[HSE06@PBE] (010)-oriented ordered GaP0.5As0.25Sb0.25 surface (space group Cm), d_slab = 10.0 Å: electron affinity χ = 4.01 eV
[r2SCAN] (001)-oriented BaTeO3 surface (space group P21/m), d_slab = 13.5 Å: electron affinity χ = 2.30 eV
[r2SCAN] (0001)-oriented α-quartz GeO2 surface (space group P3121), d_slab = 9.4 Å: electron affinity χ = 4.94 eV
[HSE06@PBE] wulfenite (MoPbO4), (001) slab, d_slab = 6.0 Å: electron affinity χ = 3.45 eV
[HSEsol] ordered Hf0.5Ti0.5O2, (100)-oriented film, film thickness ~12 Å, plane indexed on the ordered lattice: electron affinity χ = 3.15 eV
[HSE06] (110)-oriented zinc-blende AlSb surface, d_slab = 10.9 Å (remark: doubtful: the step to a band edge, which was taken from another method's bands, may not hold here): electron affinity χ = 4.18 eV [measured: electron affinity 3.65 eV (single crystal, (110) face, photoelectric threshold minus gap)]
[rev-vdW-DF2] ordered HfS0.5SeTe0.5 (space group Pm), 2D sheet, 2-layer slab (remark: doubtful): electron affinity χ = 4.89 eV
[SCAN] Sc3InN4 (space group P21/m), (010) surface, 4.9 Å film: electron affinity χ = 3.19 eV
[PBEsol] LiI, (110)-oriented film, ~10 Å thick, outermost Li replaced by Na: electron affinity χ = 1.87 eV
[rev-vdW-DF2] α-GeSe (space group Pnma), 2D sheet, 2-layer slab: electron affinity χ = 3.70 eV [measured: GeSe (Pnma): electron affinity 4.27 eV (ionisation energy less the band gap)]
[PBE+D3(BJ)] MgCdCl4 (space group C2/m), sheet, 2 layers: electron affinity χ = 3.80 eV
[HSEsol] beta-Sn3N4 (space group P63/m), (0001) surface, 3.5 Å film: electron affinity χ = 4.77 eV
[HSE06@PBE] (001)-oriented GaYO3 surface (space group C2/m), d_slab = 12.0 Å: electron affinity χ = 4.33 eV
[HSE03] PbBr2 (space group P63mc), 2D sheet, 1L nanosheet: electron affinity χ = 4.10 eV
[PBE] (001)-oriented ordered Ge0.5Si0.5O2 surface (space group C2), d_slab = 19.0 Å: electron affinity χ = 4.88 eV
[HSE06@PBE] ordered Sb2S0.5SeTe1.5 (space group Cm), 2D sheet, 1L nanosheet (remark: doubtful): electron affinity χ = 4.01 eV
[PBE+D3(BJ)] WMoS4 (space group Cm), sheet, 1 layer: electron affinity χ = 3.98 eV
[PBE] TlBiTe2 (space group R-3m), (10-10) surface, 7.9 Å film: electron affinity χ = 4.35 eV
[r2SCAN] (100)-oriented ordered InAs0.2Sb0.8 surface (space group I-4m2), d_slab = 9.3 Å: electron affinity χ = 4.00 eV
[LDA] (010)-oriented ordered In0.4Ga0.4Al0.2P surface (space group Imm2), d_slab = 6.0 Å: electron affinity χ = 5.21 eV
[PBE] (11-20)-oriented ordered Hg0.25Mg0.75S0.75Se0.25 surface (space group P3m1), d_slab = 10.3 Å: electron affinity χ = 4.04 eV
[PBE] (0001)-oriented β-Ge3N4 surface (space group P63/m), d_slab = 7.8 Å: electron affinity χ = 5.31 eV
[PBE+D3(BJ)] RbNaHI (space group P4mm), (110) surface, 12.3 Å film: electron affinity χ = 1.55 eV
[HSE06@PBE] (010)-oriented Al2GaAs2P surface (space group Cm), d_slab = 6.0 Å: electron affinity χ = 4.76 eV
[PBEsol] (001)-oriented ordered Sc0.6Al0.4N surface (space group Immm), d_slab = 22.8 Å: electron affinity χ = 2.63 eV
[revPBE+D3(BJ)] (10-10)-oriented In6SbAs2P3 surface (space group P31m), d_slab = 6.5 Å: electron affinity χ = 3.99 eV
[RPBE] GaAl5Se3S3, 2D sheet (remark: doubtful): electron affinity χ = 3.65 eV
[HSE06@PBE] (11-20)-oriented delafossite AlAgO2 surface (space group R-3m), d_slab = 7.2 Å: electron affinity χ = 3.35 eV
[LDA] Pt2HfSe6 (space group C2/m), 2D sheet, 2-layer slab: electron affinity χ = 4.96 eV
[PBEsol] zinc-blende InP (space group F-43m), (110) surface, 12.5 Å film: electron affinity χ = 4.12 eV [measured: electron affinity 4.38 eV (single crystal, (110) face, photoelectric threshold minus gap)]
[LDA] (110)-oriented SnSeS surface (space group Imma), d_slab = 10.6 Å: electron affinity χ = 5.49 eV
[PBEsol+D3] Ga2S3 (space group Imm2), (100) surface, 5.4 Å film: electron affinity χ = 3.98 eV